Calculated properties

[GFN1-xTB (tight binding)] hexagonal Ge5C [P-62m], under biaxial strain of +2% in the (0001) plane: volume = 20.3 Å³/atom
[DFT (LDA)] h-BN, -2% strain applied along the [11-20] axis: volume = 8.5 Å³/atom [experiment: unstrained BN (P63/mmc): volume = 9.04 Å³/atom (diffraction)]
[DFT (LDA)] vacancy-ordered double perovskite Cs2SnCl6: volume = 28.0 Å³/atom [experiment: volume = 30.97 Å³/atom (diffraction)]
[r2SCAN+rVV10] Pb3SiC2 [P3m1]: volume = 20.3 Å³/atom
[DFT (LDA)] trigonal GaAl3B2N6 [P3m1], pressure: 4 GPa: volume = 8.8 Å³/atom
[SevenNet-l3i5 (machine-learned potential)] hexagonal Ag3Ni2In [P-6m2], under biaxial strain of -1% in the (0001) plane: volume = 16.4 Å³/atom
[PET-MAD-S 1.6 (machine-learned potential)] TiIrSi2 [Pmn21]: volume = 14.1 Å³/atom
[PET-OMat-S (machine-learned potential)] monoclinic Sn2CdHgTe4 [Cm]: volume = 34.4 Å³/atom
[DFT-PBEsol] SnBiSbSe4 [R3m]: volume = 25.9 Å³/atom
[DFT-r2SCAN] cubic Li2AuBi [F-43m]: volume = 19.2 Å³/atom [experiment: volume = 18.38 Å³/atom (diffraction)]
[DFT-r2SCAN] TaNb2AsO10 [Pm], at 16 GPa: volume = 12.3 Å³/atom
[PBE+D3(BJ)] trigonal TaMoS2Se2 [P3m1]: volume = 19.2 Å³/atom
[PBE+D3(BJ)] rhombohedral Sb2SeTe2 [R3m]: volume = 29.5 Å³/atom [experiment: Sb2SeTe2 (R-3m): volume = 30.32 Å³/atom (302 K, diffraction)]
[DFT (LDA)] Cu2GaAlS4 [I-4]: volume = 18.0 Å³/atom
[DFT (LDA)] trigonal TiS2 [P-3m1], +1.2% strain applied along the [1-100] axis: volume = 17.4 Å³/atom [experiment: unstrained TiS2 (P-3m1): volume = 19.14 Å³/atom (diffraction)]
[DFT-PBEsol] fluorite-type Al2Cu, under biaxial strain of +1.5% in the (001) plane: volume = 16.0 Å³/atom [experiment: unstrained Al2Cu (I4/mcm): volume = 14.96 Å³/atom (diffraction)]
[EAM (force field)] Mo6PtAl [Pm-3], +0.8% biaxial strain in the (110) plane: volume = 16.4 Å³/atom
[PBE+D3(BJ)] orthorhombic B2NAs [Cmm2]: volume = 13.7 Å³/atom
[DFT-PBE] monoclinic ScGa2N3 [Cm]: volume = 12.8 Å³/atom
[PW91] tetragonal Sr2TiIrS6 [I4/m]: volume = 21.0 Å³/atom
[DFT (LDA)] monoclinic TaSnS2Se2 [C2/m]: volume = 22.4 Å³/atom
[DFT-PBEsol] rhombohedral BaSn3O6 [R3m]: volume = 14.2 Å³/atom
[PET-MAD-S 1.6 (machine-learned potential)] tetragonal KLiPbN2 [P-4m2]: volume = 18.7 Å³/atom
[DFT-r2SCAN] monoclinic Sc5Al2P7 [C2/m]: volume = 18.2 Å³/atom
[DFT-PBE] elpasolite Cs2NaYBr6 [Fm-3m]: volume = 36.4 Å³/atom [experiment: volume = 36.12 Å³/atom (diffraction)]
[GFN1-xTB (tight binding)] PtS2 [P-3m1], -0.5% uniaxial strain along [11-20]: volume = 16.5 Å³/atom [experiment: unstrained PtS2 (P-3m1): volume = 18.26 Å³/atom (diffraction)]
[MEAM (force field)] D022 VNi3 [I4/mmm], pressure: 4 GPa: volume = 11.8 Å³/atom [experiment: VNi3 (I4/mmm) at ambient pressure: volume = 11.14 Å³/atom (diffraction)]
[DFT-PBE] hexagonal ordered Si0.5Ge0.5 [P-6m2], under biaxial strain of +1.6% in the (0001) plane: volume = 22.7 Å³/atom
[PET-OMat-S (machine-learned potential)] Al3NbC4 [Cmmm]: volume = 10.2 Å³/atom
[DFT (LDA)] MgCdGe2O6 [R3]: volume = 10.4 Å³/atom
[GFN1-xTB (tight binding)] CoNi3Si8 [P4/mmm] (remark: doubtful: it relaxed to a cell whose proportions differ from the given one's by over 8%): volume = 14.7 Å³/atom
[PBE+D3(BJ)] monoclinic HfO2: volume = 11.6 Å³/atom [experiment: volume = 11.53 Å³/atom (diffraction)]